Within r²SCAN+D4, Ag2Li [Fd-3m, no. 227] is found to have a computed VBM–CBM gap of 0.00 eV.
ordered ScSbS1.5Te1.5 [Cm, no. 8] was studied in DFT (PBE) (remark: doubtful: it includes the strain energy of another functional's geometry), where its E_f equals -0.77 eV per atom.
Within SevenNet-l3i5 (machine-learned potential), AlSe3Y [R-3c, no. 167] is found to have an E_f of -1.16 eV per atom.
O6SnTiY2 [R32, no. 155] was studied in MACE-MPA-0+D3(BJ) (machine-learned potential), where its E_f equals -2.86 eV per atom.
LiBiO3 [R-3] was studied in DFT (PBEsol), where its orientationally averaged effective hole mass (harmonic average) equals 3.237 m₀, its isotropic shear modulus μ (Hill approximation) equals 20.02 GPa, its Young's modulus E in the Hill approximation equals 54.51 GPa, its elastic constant C11 equals 165.7 GPa and its elastic constant C12 equals 79.24 GPa.
CdHgCa2S4 [P3m1] was studied in PBE+D3, where its E_f equals -1.19 eV per atom.
Within DFT (PBEsol), BGaInN3 [Cm, no. 8] is found to have a density of 6.338 g cm⁻³, a mean nearest-neighbor separation of 1.741 Å, an a-axis length of 10.21 Å, a b-axis lattice constant of 3.034 Å, a c-axis lattice parameter of 4.460 Å and a lattice angle β of the conventional cell of 115.8 deg.
Within DFT (PBEsol), WVO4 [Pnc2] is found to have a magnetization M of 0.28 μB/atom.
Within DFT-LDA, HfO4Si [C2, no. 5] (external pressure of 3 GPa) (remark: doubtful) is found to have an orientationally averaged effective hole mass (harmonic average) of 2.982 m₀.
Within DFT (PBE), B2HfO5 [P21/c] (+4.5% shear strain between [001] and [010]) is found to have an electron effective mass of 2.13 m₀.
Within DFT (PBEsol), GeSi13 [R3] (remark: without LO-TO splitting) is found to have a top zone-centre optical mode of 504 cm-1.
ordered In0.5GaAl0.5O3 [R3, no. 146] (+1.2% biaxial strain parallel to (0001)) was studied in DFT (PBE), where its electron effective mass equals 0.24 m₀.
BaPbPdO3 [Imm2] (at 2.5 GPa) was studied in DFT (PBEsol), where its computed VBM–CBM gap equals 0.00 eV.
Within DFT (PBEsol), NbCrAlC [P-6m2] (+1.6% biaxial strain in the (11-20) plane) is found to have a N(E) within ~0.2 eV of EF of 0.687 states/eV per atom, a total energy per atom referenced to zero strain of 7.486 meV per atom and an average in-plane stress (σxx + σyy)/2 (tensile > 0) of 6.030 GPa.
Within HSE06@PBE, a 2D form of S2Sn is found to have an ionisation energy of 7.28 eV.
Fe5Mn [P2/m, no. 10] (-1% biaxial strain parallel to (010)) was studied in DFT (PBEsol), where its N(E) within ~0.2 eV of EF equals 1.036 states/eV per atom, its electron spin polarization in an energy window around EF equals 43.26 %, its maximum local spin moment equals 2.158 Bohr magnetons, its total energy per atom referenced to zero strain equals 3.064 meV per atom and its average in-plane stress (σxx + σyy)/2 (tensile > 0) equals -4.713 GPa.
HfZrN2 [P4/mmm] (+3% biaxial strain in the (001) plane, other dimensions held) was studied in SevenNet-l3i5 (machine-learned potential) (remark: without LO-TO splitting), where its top zone-centre optical mode equals 433 cm-1.
Within DFT-LDA, CsCuSe2 [Cmcm, no. 63] is found to have a computed lowest direct bandgap of 0.497 eV.
Experiment gives LiNi2Sn (Fm-3m) a volume of 13.25 Å³/atom (diffraction). Within DFT (PBE), LiNi2Sn [Fm-3m] is found to have a cell volume per atom of 13.6 Å³/atom.
Measurements on unstrained PtS (P42/mmc) find a volume of 18.36 Å³/atom (diffraction). Within DFT (PBEsol), PtS [P42/mmc, no. 131] (+1% biaxial strain parallel to (100)) is found to have a cell volume per atom of 18.5 Å³/atom.
O2PbSSn [P4/mmm, no. 123] (external pressure of 3 GPa) was studied in DFT (PBEsol), where its a-axis length equals 4.048 Å, its c-axis lattice parameter equals 4.985 Å, its density equals 7.926 g cm⁻³, its mean nearest-neighbor separation equals 2.285 Å and its mean distance between the lead site and the 12 closest atoms equals 3.095 Å.
tetragonal CsO2 [I4/mmm] (+2% biaxial strain in the (001) plane) was studied in DFT-LDA, where its lowest Γ-point phonon frequency excluding acoustic modes (imaginary reported as negative) equals 131.2 cm-1.
Experiment gives OsSi (P213) a volume of 13.22 Å³/atom (diffraction). FeSi-type OsSi was studied in PET-OMAD-S (machine-learned potential), where its cell volume per atom equals 13.3 Å³/atom.
In experiments on MnPd3 (I4/mmm), the ordered moment is 4 μB (for Mn, give or take 0.2, by neutron diffraction, on a polycrystal). D023 MnPd3 (FM spin arrangement) was studied in r2SCAN meta-GGA, where its maximum local spin moment equals 4.311 Bohr magnetons.
B4FeTm2 [Ibam, no. 72] was studied in DFT (PBE), where its a-axis length equals 7.733 Å, its b-axis lattice constant equals 10.31 Å and its c-axis lattice parameter equals 5.061 Å.
GaAl2BP4 [Pm] (-2% biaxial strain in the (001) plane) was studied in DFT (PBE), where its maximum first-shell P–neighbour separation r_max equals 2.423 Å and its strain along the (001) plane normal equals 1.623 %.
Within rVV10+U, AsBiCr2O6 [R3, no. 146] is found to have a magnetization M of 0.60 μB/atom.
Within GLLB-SC, AsF6Rb [R-3, no. 148] is found to have a computed VBM–CBM gap of 8.90 eV.
ordered Hf0.25Zr0.75O2 [Pmm2, no. 25] was studied in vdW-DF-cx, where its computed VBM–CBM gap equals 4.03 eV.
In experiments on PdSi (Pnma), the formation enthalpy is -0.3 eV/atom. Within DFT-LDA, MnP-type PdSi is found to have an E_f of -0.63 eV per atom.
When LaAuIn (P-62m) is measured, a = 7.727, c = 4.315 Å (Fe2P type, X-ray powder diffraction). Within DFT (PBE), LaAuIn [P-62m] is found to have a density of 9.633 g cm⁻³, a mean nearest-neighbor separation of 3.038 Å, an a-axis length of 7.903 Å, a c-axis lattice parameter of 4.309 Å and a mean distance between the gold site and the 9 closest atoms of 3.111 Å.
Within DFT-LDA, Cd4Mg2S3Se3 [P3m1, no. 156] (external pressure of 2 GPa) is found to have an electron effective mass of 0.12 m₀.